{"compound": "SrIrF6", "space_group": "R-3", "method": "HSE06 hybrid DFT", "calculated VBM–CBM gap [eV]": 2.08}
{"compound": "SrLu₅Al₅SiO₁₈", "space_group": "P2₁, #4", "method": "HSE06 hybrid DFT", "calculated VBM–CBM gap [eV]": 7.48}
{"compound": "AgPb₇Al₁₆Se₁₆S₁₆", "space_group": "P2, #3", "method": "HSEsol", "calculated VBM–CBM gap [eV]": 0.43}
{"compound": "SiS2", "space_group": "P-31c", "method": "r2SCAN+D4", "calculated VBM–CBM gap [eV]": 1.78}
{"compound": "orthorhombic SmF₃", "method": "r2SCAN meta-GGA", "remark": "4f levels left out", "calculated VBM–CBM gap [eV]": 8.72}
{"compound": "DyBO3", "space_group": "C2/c", "method": "HSE06 hybrid DFT", "remark": "4f levels left out", "calculated VBM–CBM gap [eV]": 7.25}
{"compound": "InAlO₃", "space_group": "Pnma, #62", "system": "start: r²SCAN", "method": "GW (G₀W₀@r2SCAN)", "calculated VBM–CBM gap [eV]": 4.74}
{"compound": "BaPbO₂", "space_group": "P2₁/c, #14", "method": "HSE06 hybrid DFT", "calculated VBM–CBM gap [eV]": 3.40}
{"compound": "CsYTe4", "space_group": "P4/nmm", "method": "HSE06 hybrid DFT", "calculated VBM–CBM gap [eV]": 0.00}
{"compound": "pyrochlore Ho₂Ti₂O₇", "method": "r2SCAN meta-GGA", "remark": "4f levels left out", "calculated VBM–CBM gap [eV]": 3.27}
{"compound": "Ga₂SiO₅", "space_group": "Pnnm, #58", "method": "HSE06 hybrid DFT", "calculated VBM–CBM gap [eV]": 5.40}
{"compound": "Cs2Rb2BaSrTh2O8", "space_group": "Pma2", "method": "HSE06 hybrid DFT", "calculated VBM–CBM gap [eV]": 4.72}
{"compound": "ScNiRhIn", "space_group": "F4̄3m, #216", "method": "r2SCAN meta-GGA", "calculated VBM–CBM gap [eV]": 0.00}
{"compound": "KAcTe₂", "space_group": "Fd3̄m, #227", "method": "HSE06 hybrid DFT", "calculated VBM–CBM gap [eV]": 2.41}
{"compound": "AgAlBr₄", "space_group": "I4̄, #82", "method": "r2SCAN+rVV10", "calculated VBM–CBM gap [eV]": 3.68}
{"compound": "ordered NaAlSiTeSe₂.₅S₀.₅", "space_group": "P1̄, #2", "method": "r2SCAN+rVV10", "calculated VBM–CBM gap [eV]": 1.88}
{"compound": "GeSbSe", "space_group": "C2/m", "method": "HSE06 hybrid DFT", "calculated VBM–CBM gap [eV]": 0.53}
{"compound": "CsNaMg8Sb2Te6", "space_group": "P-3m1", "method": "optB86b-vdW", "calculated VBM–CBM gap [eV]": 1.06}
{"compound": "ScH₂I", "space_group": "P3̄m1, #164", "method": "an optimally tuned hybrid with spin-orbit coupling", "calculated VBM–CBM gap [eV]": 1.23}
{"compound": "SrMgPd", "space_group": "Pnma, #62", "method": "r2SCAN meta-GGA", "calculated VBM–CBM gap [eV]": 0.00}
{"compound": "Ba₂Ta₂O₇", "space_group": "Cmcm, #63", "method": "HSE06 hybrid DFT", "calculated VBM–CBM gap [eV]": 4.31}
{"compound": "Sr₃LuHfO₅N", "space_group": "Cc, #9", "method": "HSE06 hybrid DFT", "calculated VBM–CBM gap [eV]": 3.92}
{"compound": "Dy₄HgS₂", "space_group": "Cmcm, #63", "method": "HSE06 hybrid DFT", "remark": "4f levels left out", "calculated VBM–CBM gap [eV]": 0.00}
{"compound": "Ba₆Ti₅OS₁₅", "space_group": "C222₁, #20", "method": "HSE06 hybrid DFT", "calculated VBM–CBM gap [eV]": 1.50}
{"compound": "Heusler LiIrGa₂", "measured": "band gap 0 eV (a metal, no gap)", "method": "r2SCAN+rVV10", "calculated VBM–CBM gap [eV]": 0.00}
{"compound": "YCuSe₂", "space_group": "P3m1, #156", "method": "an optimally tuned hybrid with spin-orbit coupling", "calculated VBM–CBM gap [eV]": 2.24}
{"compound": "ordered W₀.₅Mo₀.₅S₂", "space_group": "P6̄m2, #187", "measured": "W0.5Mo0.5S2 (alloy, P63/mmc): band gap 1.4 eV (photoluminescence at ambient conditions)", "method": "HSE06 hybrid DFT", "calculated VBM–CBM gap [eV]": 1.31}
{"compound": "Be₅CN₂", "space_group": "I4̄m2, #119", "method": "r2SCANh", "calculated VBM–CBM gap [eV]": 3.06}
{"compound": "ZrGe7O16", "space_group": "C2", "method": "HSE06 hybrid DFT", "calculated VBM–CBM gap [eV]": 5.73}
{"compound": "Y8H", "space_group": "P3m1", "system": "no spin", "method": "r2SCAN meta-GGA", "calculated VBM–CBM gap [eV]": 0.00}
{"compound": "Na₂MgCl₄", "space_group": "Fd3̄m, #227", "method": "HSE06 hybrid DFT", "calculated VBM–CBM gap [eV]": 6.51}
{"compound": "MgZnWO₅", "space_group": "C2/c, #15", "method": "HSE06 hybrid DFT", "calculated VBM–CBM gap [eV]": 4.68}